Relaxed structures from a DFT study of Co on Sb's site in Sb2S3 (Pnma)

They can include metastable forms and reference structures, such as a clean host or a free molecule. Learned potentials proposed many of the starting structures, and made any amorphous part.

A periodic cell (CoS36Sb23), relaxed in r2SCAN+rVV10 with forces of up to 0.18 eV/Å left:
60
Lattice="0 0 -11.2231 0 -11.4668 0 -11.522 0 0" pbc="T T T"
Sb -7.835 -10.308 -11.22
Sb -3.694 -10.31 -11.211
Sb -1.87 -6.852 -10.605
Sb -9.643 -6.846 -10.618
Sb -5.754 -6.97 -10.459
S -5.789 -1.463 -10.162
S -9.621 -1.42 -10.159
S -1.962 -1.437 -10.154
S -9.895 -9.238 -9.835
S -1.614 -9.235 -9.82
S -5.772 -9.196 -9.419
Sb -7.707 -2.561 -8.926
Sb -3.866 -2.574 -8.914
Sb -0.023 -2.527 -8.905
S -11.512 -6.253 -8.784
S -7.762 -6.335 -8.752
S -3.761 -6.351 -8.745
S -7.692 -0.555 -7.375
S -3.859 -0.559 -7.376
S -0.011 -0.531 -7.366
Sb -7.69 -8.316 -7.246
Sb -3.816 -8.331 -7.223
Sb -11.505 -8.23 -7.177
S -9.614 -3.456 -6.591
S -5.766 -3.47 -6.59
S -1.913 -3.457 -6.597
S -5.751 -7.313 -5.981
S -9.58 -7.169 -5.923
S -1.907 -7.172 -5.937
Sb -9.606 -1.179 -5.627
Sb -5.776 -1.194 -5.631
Sb -1.946 -1.182 -5.627
Sb -11.515 -4.557 -4.837
Sb -7.68 -4.579 -4.84
Sb -3.832 -4.581 -4.839
S -0.017 -9.995 -4.555
S -7.764 -10.108 -4.45
S -3.773 -10.109 -4.467
S -7.671 -2.311 -3.87
S -3.858 -2.309 -3.877
S -0.007 -2.29 -3.854
Sb -9.637 -8.896 -3.285
Sb -1.916 -8.9 -3.287
Sb -5.773 -9.067 -3.194
S -9.592 -5.171 -3.074
S -5.753 -5.23 -3.091
S -1.918 -5.176 -3.074
S -5.745 -11.038 -1.728
Sb -5.746 -3.199 -1.571
Sb -9.572 -3.132 -1.581
Sb -1.914 -3.139 -1.574
S -9.934 -10.741 -1.519
S -1.604 -10.743 -1.509
S 0 -7.908 -1.061
S -7.654 -8.047 -1.009
S -3.866 -8.045 -0.993
S -7.671 -4.277 -0.307
S -3.811 -4.28 -0.303
S -11.497 -4.218 -0.317
Co -0.001 -9.864 -0.12

A periodic cell (CoS36Sb23, atomic moments summing to 1.8 μB), relaxed in r2SCAN+rVV10:
60
Lattice="0 0 -11.2231 0 -11.4668 0 -11.522 0 0" pbc="T T T"
Sb -3.677 -10.307 -11.204
Sb -1.845 -6.846 -10.653
Sb -9.63 -6.913 -10.572
Sb -5.738 -6.978 -10.45
S -5.797 -1.465 -10.156
S -9.617 -1.416 -10.154
S -1.984 -1.432 -10.143
S -9.863 -9.288 -9.789
S -1.614 -9.214 -9.843
S -5.766 -9.207 -9.41
Sb -7.712 -2.563 -8.918
Sb -3.877 -2.579 -8.906
Sb -0.029 -2.518 -8.917
S -11.51 -6.262 -8.787
S -7.758 -6.339 -8.747
S -3.762 -6.348 -8.744
S -7.696 -0.551 -7.369
S -3.866 -0.559 -7.373
S -0.016 -0.532 -7.359
Sb -7.688 -8.338 -7.237
Sb -3.827 -8.319 -7.227
Sb -11.518 -8.227 -7.158
S -9.626 -3.454 -6.582
S -5.771 -3.469 -6.581
S -1.919 -3.462 -6.587
S -5.761 -7.309 -5.98
S -9.584 -7.173 -5.925
S -1.915 -7.171 -5.907
Sb -9.605 -1.177 -5.618
Sb -5.783 -1.191 -5.624
Sb -1.951 -1.182 -5.632
Sb -11.519 -4.561 -4.818
Sb -7.689 -4.576 -4.837
Sb -3.836 -4.578 -4.827
S -0.003 -9.996 -4.555
S -7.751 -10.093 -4.47
S -3.77 -10.11 -4.474
S -7.677 -2.308 -3.871
S -3.869 -2.309 -3.863
S -0.013 -2.291 -3.842
Sb -9.622 -8.884 -3.285
Sb -1.896 -8.932 -3.272
Sb -5.758 -9.067 -3.203
S -9.591 -5.174 -3.07
S -5.765 -5.238 -3.084
S -1.931 -5.173 -3.064
S -5.741 -11.04 -1.735
S -9.899 -10.759 -1.561
Sb -5.762 -3.214 -1.562
Sb -9.577 -3.138 -1.574
Sb -1.927 -3.128 -1.576
S -1.612 -10.815 -1.521
S -0.006 -7.735 -1.183
S -7.647 -8.06 -1.007
S -3.862 -8.051 -1.01
S -7.689 -4.298 -0.29
S -3.824 -4.278 -0.298
S -11.507 -4.192 -0.301
Co -11.501 -9.789 -0.2
Sb -7.807 -10.328 -0.015

A periodic cell (CoS36Sb23, atomic moments summing to 3.4 μB), relaxed in r2SCAN+rVV10 with forces of up to 0.13 eV/Å left:
60
Lattice="0 0 -11.2231 0 -11.4668 0 -11.522 0 0" pbc="T T T"
Sb -3.689 -10.318 -11.219
Sb -5.754 -6.977 -10.498
Sb -9.583 -6.891 -10.495
Sb -1.919 -6.893 -10.485
S -5.792 -1.464 -10.162
S -9.619 -1.403 -10.158
S -1.97 -1.424 -10.154
S -9.828 -9.239 -9.735
S -1.688 -9.239 -9.727
S -5.757 -9.173 -9.407
Sb -7.717 -2.559 -8.924
Sb -3.863 -2.572 -8.916
Sb -0.022 -2.518 -8.918
S -7.755 -6.296 -8.739
S -3.76 -6.313 -8.727
S -11.515 -6.246 -8.742
S -7.695 -0.56 -7.366
S -3.863 -0.567 -7.366
S -0.016 -0.526 -7.361
Sb -11.503 -8.253 -7.177
Sb -7.687 -8.325 -7.228
Sb -3.813 -8.343 -7.219
S -9.612 -3.47 -6.591
S -5.768 -3.472 -6.593
S -1.921 -3.472 -6.594
S -5.747 -7.258 -6.017
S -9.586 -7.175 -5.915
S -1.899 -7.196 -5.909
Sb -9.616 -1.198 -5.626
Sb -5.781 -1.205 -5.618
Sb -1.943 -1.199 -5.629
Sb -7.687 -4.568 -4.841
Sb -3.836 -4.572 -4.839
Sb 0.001 -4.561 -4.832
S -0.005 -10.042 -4.554
S -7.726 -10.079 -4.524
S -3.808 -10.097 -4.518
S -7.681 -2.306 -3.857
S -3.859 -2.307 -3.863
S -0.009 -2.297 -3.844
Sb -9.616 -8.955 -3.287
Sb -1.916 -8.964 -3.287
Sb -5.765 -9.041 -3.212
S -9.593 -5.176 -3.08
S -5.76 -5.243 -3.089
S -1.924 -5.176 -3.079
S -5.763 -11.014 -1.738
S -9.829 -10.811 -1.576
S -1.682 -10.819 -1.562
Sb -5.753 -3.228 -1.568
Sb -9.583 -3.141 -1.581
Sb -1.918 -3.144 -1.572
S -11.517 -7.751 -1.235
S -7.65 -8.035 -0.995
S -3.865 -8.043 -0.996
Co -11.514 -9.667 -0.277
S -7.685 -4.302 -0.301
S -3.808 -4.304 -0.299
S -11.504 -4.202 -0.296
Sb -7.82 -10.314 0

A periodic cell (CoS36Sb23, charge +2), relaxed in r2SCAN+rVV10:
60
Lattice="0 0 -11.2231 0 -11.4668 0 -11.522 0 0" pbc="T T T"
Sb -7.648 -10.253 -11.168
Sb -3.875 -10.237 -11.16
Co -0.003 -9.74 -11.123
Sb -9.666 -6.794 -10.571
Sb -1.863 -6.79 -10.554
Sb -5.756 -6.885 -10.451
S -9.618 -1.421 -10.186
S -5.79 -1.431 -10.195
S -1.95 -1.429 -10.183
S -9.856 -9.183 -9.72
S -1.659 -9.174 -9.708
S -5.761 -9.355 -9.613
Sb -7.717 -2.541 -8.939
Sb -3.845 -2.543 -8.936
Sb -0.014 -2.53 -8.94
S -7.611 -6.451 -8.704
S -3.911 -6.451 -8.7
S -11.52 -6.204 -8.721
Sb -11.514 -8.337 -7.384
S -7.686 -0.544 -7.375
S -3.853 -0.546 -7.377
S -0.007 -0.537 -7.392
Sb -7.667 -8.372 -7.078
Sb -3.85 -8.387 -7.068
S -9.605 -3.472 -6.609
S -5.759 -3.463 -6.583
S -1.913 -3.473 -6.615
S -9.557 -7.219 -5.954
S -1.942 -7.229 -5.961
S -5.751 -7.332 -5.826
Sb -9.609 -1.198 -5.657
Sb -1.934 -1.201 -5.654
Sb -5.77 -1.199 -5.629
S -0.028 -9.983 -4.768
Sb -11.513 -4.558 -4.837
Sb -7.668 -4.573 -4.848
Sb -3.838 -4.574 -4.849
S -3.757 -10.097 -4.354
S -7.805 -10.107 -4.324
S -7.674 -2.312 -3.863
S -3.846 -2.311 -3.865
S -0.004 -2.307 -3.855
Sb -9.726 -8.788 -3.518
Sb -1.849 -8.778 -3.525
Sb -5.787 -8.924 -3.114
S -9.59 -5.211 -3.086
S -5.75 -5.246 -3.094
S -1.913 -5.213 -3.086
S -5.757 -10.977 -1.67
S -10.507 -10.778 -1.613
S -1.033 -10.776 -1.605
Sb -9.57 -3.191 -1.574
Sb -5.746 -3.228 -1.584
Sb -1.917 -3.193 -1.574
S -7.761 -8.078 -1.069
S -3.767 -8.069 -1.056
S -0.006 -7.807 -0.866
S -11.497 -4.267 -0.298
S -7.651 -4.31 -0.29
S -3.826 -4.307 -0.288

A periodic cell (CoS36Sb23, charge +2, atomic moments summing to 1.9 μB), relaxed in r2SCAN+rVV10 with forces of up to 0.11 eV/Å left:
60
Lattice="0 0 -11.2231 0 -11.4668 0 -11.522 0 0" pbc="T T T"
Sb -7.644 -10.256 -11.171
Sb -3.893 -10.254 -11.166
Co -11.515 -9.687 -11.164
Sb -1.845 -6.861 -10.577
Sb -9.679 -6.826 -10.613
Sb -5.756 -6.876 -10.431
S -9.603 -1.421 -10.169
S -5.791 -1.434 -10.188
S -1.966 -1.429 -10.172
S -9.812 -9.181 -9.677
S -1.697 -9.214 -9.653
S -5.763 -9.362 -9.612
Sb -0.016 -2.532 -8.955
Sb -7.712 -2.548 -8.924
Sb -3.851 -2.55 -8.929
S -7.601 -6.433 -8.695
S -3.91 -6.449 -8.698
S -11.521 -6.214 -8.737
Sb -11.508 -8.334 -7.388
S -7.686 -0.543 -7.368
S -3.855 -0.548 -7.371
S -0.008 -0.54 -7.39
Sb -7.656 -8.357 -7.089
Sb -3.854 -8.385 -7.071
S -9.607 -3.476 -6.597
S -5.761 -3.463 -6.571
S -1.913 -3.475 -6.603
S -1.939 -7.226 -5.956
S -9.555 -7.22 -5.935
S -5.746 -7.33 -5.815
Sb -9.609 -1.198 -5.658
Sb -1.933 -1.199 -5.658
Sb -5.771 -1.196 -5.621
S -0.029 -9.979 -4.763
Sb -11.514 -4.559 -4.815
Sb -7.667 -4.568 -4.841
Sb -3.837 -4.572 -4.845
S -3.762 -10.1 -4.361
S -7.796 -10.11 -4.333
S -7.671 -2.307 -3.86
S -3.853 -2.311 -3.861
S -0.002 -2.306 -3.844
Sb -1.861 -8.754 -3.554
Sb -9.715 -8.781 -3.547
Sb -5.781 -8.928 -3.125
S -5.749 -5.259 -3.087
S -9.586 -5.205 -3.077
S -1.92 -5.203 -3.08
S -5.763 -10.986 -1.678
S -10.545 -10.868 -1.606
S -1.044 -10.8 -1.614
Sb -9.564 -3.178 -1.571
Sb -5.745 -3.248 -1.576
Sb -1.918 -3.179 -1.573
S -7.757 -8.084 -1.073
S -3.768 -8.088 -1.061
S -11.517 -7.65 -1.015
S -7.657 -4.316 -0.277
S -3.816 -4.315 -0.278
S -11.498 -4.208 -0.274

A periodic cell (CoS36Sb23, charge +2, atomic moments summing to 3.3 μB), relaxed in r2SCAN+rVV10:
60
Lattice="0 0 -11.2231 0 -11.4668 0 -11.522 0 0" pbc="T T T"
Sb -5.781 -7 -10.532
Sb -9.636 -6.882 -10.518
Sb -1.922 -6.882 -10.517
S -9.577 -1.388 -10.139
S -5.763 -1.443 -10.148
S -1.953 -1.404 -10.133
S -9.91 -9.273 -9.84
S -1.629 -9.267 -9.837
S -5.793 -9.211 -9.443
Sb -3.842 -2.563 -8.911
Sb -11.517 -2.498 -8.934
Sb -7.678 -2.545 -8.916
S -7.811 -6.347 -8.764
S -0.006 -6.269 -8.752
S -3.742 -6.378 -8.75
S -7.666 -0.553 -7.353
S -3.841 -0.565 -7.355
S -11.514 -0.531 -7.347
Sb -7.708 -8.353 -7.231
Sb -3.83 -8.38 -7.201
Sb -11.517 -8.265 -7.134
S -9.604 -3.476 -6.593
S -5.757 -3.484 -6.58
S -1.9 -3.479 -6.601
S -5.768 -7.287 -6.042
S -9.592 -7.192 -5.892
S -1.929 -7.211 -5.891
Sb -9.592 -1.2 -5.626
Sb -5.753 -1.207 -5.609
Sb -1.925 -1.208 -5.62
Sb -11.503 -4.556 -4.802
Sb -7.683 -4.566 -4.822
Sb -3.816 -4.574 -4.828
S -0.024 -10.015 -4.587
S -7.764 -10.068 -4.472
S -3.797 -10.068 -4.499
S -11.515 -2.29 -3.824
S -7.651 -2.311 -3.831
S -3.848 -2.314 -3.846
Sb -9.661 -8.906 -3.314
Sb -1.908 -8.906 -3.328
Sb -5.779 -9.013 -3.198
S -5.75 -5.259 -3.083
S -9.586 -5.173 -3.056
S -1.913 -5.178 -3.06
S -5.758 -11.011 -1.755
Sb -5.741 -3.25 -1.553
Sb -9.57 -3.131 -1.564
Sb -1.908 -3.144 -1.557
S -9.944 -10.748 -1.543
S -1.625 -10.749 -1.537
S -0.012 -7.729 -1.252
S -7.662 -8.033 -1.02
S -3.881 -8.029 -1.009
Co -0.015 -9.687 -0.256
S -7.686 -4.31 -0.29
S -3.788 -4.323 -0.283
S -11.493 -4.201 -0.287
Sb -7.815 -10.31 -0.016
Sb -3.725 -10.307 -0.015

A periodic cell (CoS36Sb23, charge +4), relaxed in r2SCAN+rVV10:
60
Lattice="0 0 -11.2231 0 -11.4668 0 -11.522 0 0" pbc="T T T"
Sb -4.311 -10.593 -11.151
Sb -1.511 -6.747 -10.793
Sb -5.37 -6.987 -10.557
Sb -9.09 -6.8 -10.437
S -1.428 -9.385 -10.284
S -2.096 -1.453 -10.16
S -5.832 -1.418 -10.24
S -9.762 -1.362 -10.1
S -9.656 -9.179 -9.613
S -5.645 -9.264 -9.458
Sb -3.984 -2.586 -8.957
S -11.392 -6.219 -8.888
Sb -0.163 -2.509 -8.926
S -3.454 -6.514 -8.816
Sb -7.869 -2.462 -8.837
S -7.488 -6.354 -8.603
Sb -11.435 -8.249 -7.386
S -3.982 -0.566 -7.388
S -7.746 -0.473 -7.339
S -0.194 -0.496 -7.337
Sb -3.753 -8.421 -7.242
Sb -7.626 -8.453 -7.107
S -9.67 -3.398 -6.686
S -5.865 -3.476 -6.536
S -2.144 -3.468 -6.514
S -9.619 -7.268 -6.024
S -5.642 -7.325 -6.014
S -1.863 -7.198 -5.892
Sb -2.041 -1.142 -5.733
Sb -9.735 -1.202 -5.556
Sb -5.933 -1.173 -5.63
Sb -7.825 -4.567 -4.96
Sb -3.967 -4.609 -4.829
Sb -0.146 -4.548 -4.805
S -7.657 -10.015 -4.579
S -11.519 -10.065 -4.426
S -3.632 -10.041 -4.264
S -7.832 -2.336 -3.895
S -0.057 -2.275 -3.852
Sb -1.78 -8.553 -3.624
S -4.163 -2.439 -3.582
Sb -9.521 -8.85 -3.428
Sb -5.618 -8.881 -3.163
S -5.965 -5.421 -3.143
S -9.75 -5.257 -3.141
S -1.973 -5.139 -3.067
S -5.956 -11.011 -1.808
Sb -5.783 -3.383 -1.786
S -9.725 -10.695 -1.613
Sb -9.751 -3.315 -1.592
Sb -2.033 -3.081 -1.547
S -3.902 -8.246 -1.031
S -1.323 -10.304 -0.905
S -7.548 -8.008 -0.887
S -10.906 -7.653 -0.89
S -3.891 -4.297 -0.359
S -0.177 -4.214 -0.253
Co -10.989 -9.631 -0.081
S -8.18 -4.605 -0.092
Sb -7.849 -10.358 0.001

A periodic cell (CoS36Sb23, charge -2), relaxed in r2SCAN+rVV10:
60
Lattice="0 0 -11.2231 0 -11.4668 0 -11.522 0 0" pbc="T T T"
Sb -1.743 -6.878 -10.652
Sb -9.535 -6.834 -10.556
Sb -5.617 -6.962 -10.351
S -1.589 -9.314 -10.19
S -9.646 -1.404 -10.155
S -5.8 -1.467 -10.135
S -2.009 -1.509 -10.103
S -5.753 -9.234 -9.41
S -9.518 -9.031 -9.375
Sb -3.905 -2.65 -8.892
Sb -0.037 -2.555 -8.893
Sb -7.747 -2.538 -8.91
S -0.098 -6.236 -8.783
S -3.665 -6.438 -8.729
S -7.442 -6.175 -8.637
Sb -7.649 -8.303 -7.421
S -3.868 -0.609 -7.364
S -0.018 -0.552 -7.363
S -7.703 -0.539 -7.362
Sb -0.058 -8.213 -7.174
Sb -3.76 -8.342 -7
S -9.616 -3.469 -6.58
S -5.789 -3.47 -6.56
S -1.911 -3.461 -6.587
S -9.637 -7.178 -6.06
S -5.62 -7.252 -5.879
S -1.875 -7.154 -5.799
Sb -9.605 -1.165 -5.613
Sb -5.737 -1.17 -5.586
Sb -1.944 -1.188 -5.611
Sb -7.7 -4.578 -4.865
Sb -3.881 -4.612 -4.831
Sb -0.014 -4.584 -4.807
S -7.776 -10.153 -4.572
S -11.485 -10.059 -4.648
S -3.886 -10.121 -4.543
S -7.689 -2.323 -3.871
S -3.85 -2.311 -3.861
S -0.035 -2.307 -3.824
Sb -9.591 -8.949 -3.425
Sb -5.735 -9.075 -3.288
S -9.594 -5.175 -3.069
S -5.769 -5.213 -3.082
S -1.936 -5.216 -3.06
Sb -1.696 -9.175 -2.931
S -5.893 -11.043 -1.76
S -10.052 -10.702 -1.653
S -1.837 -11.265 -1.616
Sb -5.756 -3.179 -1.555
Sb -1.929 -3.172 -1.576
Sb -9.571 -3.126 -1.583
S -3.917 -8.186 -1.152
S -7.705 -7.984 -0.962
S -11.264 -7.699 -0.969
Co -0.364 -9.772 -0.78
S -7.67 -4.272 -0.306
S -3.861 -4.297 -0.296
S -11.482 -4.2 -0.303
Sb -3.845 -10.403 -0.074
Sb -7.982 -10.23 -0.013

A periodic cell (CoS36Sb23, charge -2, atomic moments summing to 1.9 μB), relaxed in r2SCAN+rVV10 with forces of up to 0.20 eV/Å left:
60
Lattice="0 0 -11.2231 0 -11.4668 0 -11.522 0 0" pbc="T T T"
Sb -7.862 -10.319 -11.217
Sb -3.659 -10.32 -11.212
Sb -9.68 -6.916 -10.701
Sb -1.837 -6.904 -10.69
Sb -5.76 -6.919 -10.347
S -5.792 -1.465 -10.132
S -9.616 -1.418 -10.142
S -1.971 -1.436 -10.137
S -9.794 -9.211 -9.731
S -1.722 -9.196 -9.724
S -5.755 -9.153 -9.357
Sb -7.713 -2.58 -8.909
Sb -3.873 -2.591 -8.901
Sb -0.027 -2.525 -8.908
S -11.516 -6.223 -8.832
S -7.694 -6.237 -8.709
S -3.815 -6.243 -8.711
S -7.698 -0.553 -7.375
S -3.852 -0.558 -7.376
S -0.017 -0.53 -7.364
Sb -3.812 -8.254 -7.262
Sb -11.505 -8.173 -7.251
Sb -7.673 -8.248 -7.266
S -9.623 -3.454 -6.584
S -5.769 -3.456 -6.599
S -1.908 -3.455 -6.584
S -5.739 -7.301 -5.918
S -9.597 -7.148 -5.941
S -1.886 -7.148 -5.945
Sb -9.602 -1.17 -5.618
Sb -5.776 -1.183 -5.625
Sb -1.954 -1.172 -5.62
Sb -11.52 -4.578 -4.827
Sb -7.689 -4.598 -4.848
Sb -3.832 -4.598 -4.835
S -7.741 -10.101 -4.538
S -3.798 -10.111 -4.534
S -0.016 -10.07 -4.541
S -7.679 -2.311 -3.885
S -3.86 -2.309 -3.886
S -0.005 -2.299 -3.837
Sb -5.768 -9.113 -3.22
Sb -9.627 -9.038 -3.228
Sb -1.925 -9.042 -3.222
S -9.577 -5.163 -3.07
S -5.758 -5.207 -3.081
S -1.937 -5.16 -3.07
S -5.758 -11.06 -1.745
S -9.785 -10.898 -1.575
S -1.722 -10.896 -1.559
Sb -5.747 -3.171 -1.554
Sb -9.567 -3.103 -1.586
Sb -1.926 -3.1 -1.575
S -11.516 -7.748 -1.114
S -7.656 -8.073 -1.027
S -3.863 -8.075 -1.02
S -7.664 -4.257 -0.309
S -3.823 -4.256 -0.306
S -11.506 -4.16 -0.319
Co -11.516 -9.948 -0.142

A periodic cell (CoS36Sb23, charge -4), relaxed in r2SCAN+rVV10 with forces of up to 0.12 eV/Å left:
60
Lattice="0 0 -11.2231 0 -11.4668 0 -11.522 0 0" pbc="T T T"
S -10.554 -0.703 -10.813
Sb -9.538 -6.888 -10.736
Sb -1.753 -7.033 -10.639
Sb -5.634 -7.113 -10.452
S -2.299 -1.427 -10.163
S -9.803 -9.29 -10.081
S -6.037 -1.497 -10.025
S -1.462 -9.439 -9.935
S -5.775 -9.347 -9.521
Sb -11.151 -2.296 -9.099
Sb -4.053 -2.633 -8.996
S -7.791 -6.459 -8.853
S -11.331 -6.391 -8.879
S -3.634 -6.484 -8.801
Sb -7.977 -2.749 -8.764
Sb -10.995 -8.406 -7.281
S -7.784 -0.675 -7.288
S -3.925 -0.664 -7.266
S -11.457 -0.507 -7.27
Sb -8.012 -8.396 -7.188
Sb -3.682 -8.225 -6.897
S -1.916 -3.537 -6.474
S -9.647 -3.486 -6.354
S -5.809 -3.548 -6.375
S -5.486 -7.068 -5.776
S -1.86 -7.074 -5.773
S -9.537 -6.945 -5.837
Sb -9.648 -1.134 -5.552
Sb -5.759 -1.257 -5.48
Sb -2.034 -1.276 -5.542
Sb -3.977 -4.721 -4.734
Sb -7.821 -4.581 -4.685
Sb -0.209 -4.584 -4.675
S -7.715 -9.993 -4.577
S -11.413 -9.89 -4.618
S -3.704 -10.113 -4.531
S -3.869 -2.287 -3.747
S -0.089 -2.307 -3.686
S -7.687 -2.326 -3.649
Sb -5.678 -9.01 -3.299
Sb -9.542 -8.757 -3.304
Sb -1.818 -8.836 -3.334
S -9.659 -5.175 -2.915
S -5.786 -5.228 -2.899
S -1.984 -5.168 -2.869
S -5.713 -11.069 -1.894
S -9.728 -10.736 -1.817
S -1.557 -10.882 -1.707
Sb -9.688 -3.058 -1.576
Sb -5.808 -3.143 -1.474
Sb -1.99 -3.054 -1.382
S -7.502 -8.088 -1.15
S -11.494 -8.022 -1.246
S -3.765 -8.079 -1.06
Co -11.347 -10.062 -0.311
S -3.884 -4.293 -0.173
S -11.509 -4.168 -0.192
S -7.752 -4.172 -0.219
Sb -7.653 -10.371 -0.138
Sb -3.505 -10.427 -0.086

A periodic cell (CoS36Sb23, charge -4, atomic moments summing to 1.9 μB), relaxed in r2SCAN+rVV10 with forces of up to 0.14 eV/Å left:
60
Lattice="0 0 -11.2231 0 -11.4668 0 -11.522 0 0" pbc="T T T"
S -10.503 -0.869 -10.843
Sb -9.599 -6.965 -10.694
Sb -1.778 -6.999 -10.729
Sb -5.691 -6.958 -10.409
S -2.284 -1.441 -10.182
S -6.026 -1.484 -10.051
S -9.705 -9.232 -9.741
S -1.789 -9.238 -9.627
S -5.728 -9.188 -9.405
Sb -10.967 -2.442 -9.071
Sb -4.061 -2.626 -9.001
S -11.473 -6.271 -8.872
S -7.642 -6.271 -8.775
S -3.801 -6.264 -8.748
Sb -7.907 -2.801 -8.689
Sb -7.603 -8.289 -7.31
Sb -3.769 -8.28 -7.318
Sb -11.449 -8.216 -7.281
S -7.766 -0.686 -7.299
S -11.398 -0.597 -7.306
S -3.901 -0.622 -7.317
S -1.922 -3.554 -6.478
S -5.766 -3.543 -6.381
S -9.581 -3.521 -6.334
S -5.697 -7.266 -5.979
S -1.836 -7.151 -6.008
S -9.546 -7.12 -6.034
Sb -1.956 -1.268 -5.641
Sb -5.745 -1.259 -5.521
Sb -9.61 -1.172 -5.512
S -7.651 -10.004 -4.688
Sb -7.734 -4.618 -4.675
Sb -3.838 -4.598 -4.675
S -11.473 -9.977 -4.588
Sb -0.107 -4.623 -4.612
S -3.74 -10.093 -4.532
S -3.836 -2.28 -3.768
S -7.653 -2.346 -3.671
S -0.057 -2.301 -3.725
Sb -9.51 -8.869 -3.411
Sb -5.695 -9.084 -3.26
Sb -1.867 -8.977 -3.213
S -9.637 -5.19 -2.937
S -5.739 -5.213 -2.888
S -1.971 -5.143 -2.891
S -9.585 -10.844 -1.92
S -5.767 -11.081 -1.834
S -1.616 -10.903 -1.607
Sb -9.714 -2.989 -1.552
Sb -5.833 -3.128 -1.45
Sb -1.973 -2.956 -1.241
S -7.605 -8.069 -1.08
S -3.79 -8.099 -1.089
S -11.478 -7.956 -1.082
Co -11.286 -10.202 -0.292
Sb -7.828 -10.379 -0.17
S -3.871 -4.274 -0.178
S -11.51 -4.22 -0.239
S -7.781 -4.155 -0.222
Sb -3.544 -10.386 -0.011

A periodic cell (CoS36Sb23, charge -3, atomic moments summing to 1 μB), relaxed in r2SCAN+rVV10 with forces of up to 0.14 eV/Å left:
60
Lattice="0 0 -11.2231 0 -11.4668 0 -11.522 0 0" pbc="T T T"
Sb -3.505 -10.417 -11.194
S -10.488 -0.73 -10.792
Sb -1.753 -7.017 -10.679
Sb -9.551 -6.935 -10.618
Sb -5.642 -6.99 -10.465
S -2.299 -1.438 -10.201
S -6.046 -1.506 -10.066
S -1.651 -9.329 -9.719
S -9.666 -9.226 -9.716
S -5.705 -9.195 -9.388
Sb -11.114 -2.327 -9.091
Sb -4.069 -2.624 -9.008
S -11.46 -6.274 -8.835
S -7.656 -6.29 -8.786
S -3.698 -6.34 -8.778
Sb -7.951 -2.767 -8.742
Sb -7.593 -8.306 -7.315
Sb -3.728 -8.305 -7.261
S -7.797 -0.67 -7.322
S -3.933 -0.627 -7.32
S -11.45 -0.519 -7.285
Sb -11.434 -8.217 -7.214
S -1.941 -3.534 -6.498
S -9.629 -3.505 -6.375
S -5.801 -3.546 -6.419
S -5.658 -7.258 -6.016
S -9.534 -7.108 -6.012
S -1.82 -7.14 -5.953
Sb -5.798 -1.25 -5.551
Sb -1.995 -1.254 -5.632
Sb -9.649 -1.164 -5.534
Sb -7.763 -4.606 -4.718
Sb -3.894 -4.588 -4.72
Sb -0.149 -4.583 -4.69
S -11.446 -9.953 -4.558
S -7.667 -9.998 -4.65
S -3.711 -10.11 -4.5
S -3.877 -2.28 -3.788
S -7.686 -2.354 -3.689
S -0.07 -2.297 -3.724
Sb -9.511 -8.82 -3.369
Sb -5.691 -9.094 -3.242
Sb -1.84 -8.959 -3.19
S -9.665 -5.197 -2.963
S -5.762 -5.228 -2.94
S -1.984 -5.158 -2.917
S -5.765 -11.087 -1.817
S -9.592 -10.789 -1.849
S -1.595 -10.919 -1.605
Sb -9.694 -3.07 -1.605
Sb -5.833 -3.163 -1.473
Sb -1.986 -3.041 -1.35
S -11.435 -8.063 -1.063
S -7.559 -8.056 -1.045
S -3.784 -8.103 -1.047
Co -11.286 -10.142 -0.198
S -3.882 -4.307 -0.195
S -11.52 -4.193 -0.221
S -7.772 -4.208 -0.244
Sb -7.758 -10.37 -0.128

A periodic cell (CoS36Sb23, charge -1, atomic moments summing to 1 μB), relaxed in r2SCAN+rVV10:
60
Lattice="0 0 -11.2231 0 -11.4668 0 -11.522 0 0" pbc="T T T"
Sb -7.865 -10.321 -11.213
Sb -3.662 -10.319 -11.211
Sb -9.682 -6.897 -10.711
Sb -1.828 -6.898 -10.697
Sb -5.753 -6.952 -10.387
S -5.791 -1.472 -10.141
S -9.615 -1.423 -10.143
S -1.977 -1.437 -10.139
S -9.867 -9.242 -9.819
S -1.63 -9.236 -9.815
S -5.77 -9.19 -9.388
Sb -7.711 -2.578 -8.913
Sb -3.87 -2.591 -8.905
Sb -0.03 -2.526 -8.903
S -11.508 -6.257 -8.832
S -7.723 -6.294 -8.736
S -3.788 -6.313 -8.737
S -7.696 -0.557 -7.373
S -3.861 -0.561 -7.375
S -0.015 -0.527 -7.364
Sb -7.669 -8.273 -7.258
Sb -3.821 -8.292 -7.241
Sb -11.502 -8.197 -7.2
S -9.624 -3.455 -6.583
S -5.771 -3.461 -6.583
S -1.909 -3.456 -6.588
S -5.739 -7.318 -5.933
S -9.587 -7.15 -5.933
S -1.897 -7.153 -5.947
Sb -9.607 -1.172 -5.621
Sb -5.781 -1.182 -5.623
Sb -1.956 -1.174 -5.626
Sb -11.519 -4.564 -4.822
Sb -7.687 -4.582 -4.835
Sb -3.831 -4.582 -4.833
S -7.758 -10.114 -4.469
S -3.768 -10.117 -4.489
S -0.014 -10.018 -4.548
S -7.676 -2.306 -3.876
S -3.862 -2.304 -3.879
S -0.009 -2.29 -3.838
Sb -5.766 -9.108 -3.191
Sb -9.635 -8.956 -3.238
Sb -1.915 -8.963 -3.241
S -9.585 -5.163 -3.064
S -5.756 -5.215 -3.084
S -1.933 -5.161 -3.064
S -5.735 -11.068 -1.73
Sb -5.749 -3.185 -1.555
Sb -9.568 -3.112 -1.578
Sb -1.927 -3.112 -1.573
S -9.906 -10.814 -1.53
S -1.627 -10.817 -1.522
S -11.515 -7.723 -1.159
S -7.653 -8.077 -1.03
S -3.864 -8.07 -1.014
S -7.668 -4.272 -0.304
S -3.822 -4.269 -0.301
S -11.505 -4.172 -0.309
Co 0.001 -9.897 -0.132
